MgZrIr<sub>2</sub> [Fm-3m]; DFT-PBEsol; ρ<sub>ph</sub>(300 K) along the most conductive axis: 7.43 micro-ohm cm; ratio of the largest to the smallest principal resistivity: 1.00; phonon contribution to the electrical resistivity at 77 K (Ziman formula): 1.29 micro-ohm cm; phonon-limited TCR at room temperature: 0.358 % per K; Drude transport lifetime τ<sub>tr</sub> at room temperature: 121.7 fs; PBEsol plasma energy: 2.33 eV
Sr<sub>2</sub>AlSbO<sub>6</sub> [P4/mmm]; a calculation of effective masses (r2SCAN on HSE06's structure, without spin-orbit coupling); average hole effective mass: 2.45 m₀; electron DOS mass: 0.34 m₀; effective electron mass m<sub>n</sub>* in the direction of lowest mass: 0.34 m₀; electron effective mass in the heaviest direction: 0.35 m₀; energy separation to the next conduction band at the CBM: 3.01 eV; density of states effective mass of holes m<sub>dh</sub>: 4.01 m₀
cubic indium nitride; r2SCAN+rVV10; volume per atom: 15.5 A^3/atom; vs experiment: InN (P63mc): volume = 15.39 Å³/atom (diffraction)
Tl<sub>6</sub>TeI<sub>4</sub> [P4/mnc]; DFT-r2SCAN; ΔE<sub>f</sub>: -0.65 eV/atom
YbAg<sub>4</sub> [I4/m]; DFT-PBE; volume per atom: 20.1 A^3/atom
Y<sub>3</sub>C<sub>5</sub> [Cmmm]; DFT-r2SCAN; ΔE<sub>f</sub>: -0.13 eV/atom
Lu<sub>6</sub>WO<sub>12</sub> [R-3]; DFT-r2SCAN; volume per atom: 12.8 A^3/atom
AgScS<sub>2</sub> [P6<sub>3</sub>mc]; G0W0@r2SCAN (with r2SCAN's spin-orbit coupling added); smallest direct bandgap in single-shot GW (G₀W₀) with spin–orbit effects: 2.71 eV; calculated E<sub>g</sub>,dir − E<sub>g</sub> (G0W0+SOC): 0.44 eV
Bi2FeCrO6 [R3]; DFT-r2SCAN; electron DOS mass: 10.53 m₀; effective electron mass m<sub>n</sub>* in the direction of lowest mass: 6.99 m₀; electron effective mass in the heaviest direction: 8.68 m₀; energy separation to the next conduction band at the CBM: 0.09 eV; density of states effective mass of holes m<sub>dh</sub>: 7.73 m₀; smallest principal effective mass of holes: 2.35 m₀
CdAs [Pbca]; r2SCAN+D4; calculated band-gap energy: 0.42 eV
SrThN<sub>2</sub> [P6<sub>3</sub>/mmc]; DFT-r2SCAN; ε<sub>inf</sub>: 6.88
TaPt5Si [P4/mmm]; time-dependent LDA; energy loss at the strongest EEL peak by time-dependent density functional theory: 27.8 eV